WIn6O12 (R-3), +1.6% (10-10) biaxial strain by DD-RSH-CAM → theoretical smallest direct gap 4.387 eV
C8H9NS (P-1) by HISS → theoretical smallest direct gap 3.669 eV
Ge3SnSe2Te2 (P4mm), ε = +1.6% along [110], all other strain components zero by mBEEF → theoretical smallest direct gap 0.535 eV
Bi2Se2Te (R3m) by GW (G0W0 from PBE) → theoretical smallest direct gap 0.703 eV; vs experiment: Bi2Se2Te (alloy, R-3m): band gap = 0.25 eV (ARPES at 10-80 K)